Crystal; Symmetry; Method; Bulk modulus K [GPa]; measured
CdAuSc2Ge2; Pmm2, no. 25; MACE-MPA-0 (machine-learned potential); 85; -
Au; Fm-3m; DFT (PBEsol); 176; bulk modulus = 180 GPa (fcc)
wurtzite CdS; P63mc, no. 186; DFT (PBE); 54; bulk modulus = 61.5 GPa
HfGeO4; Pmn21, no. 31; CHGNet 0.3.0 (machine-learned potential); 208; HfGeO4 (I41/a): bulk modulus = 242 GPa (high-pressure angle-dispersive powder X-ray diffraction)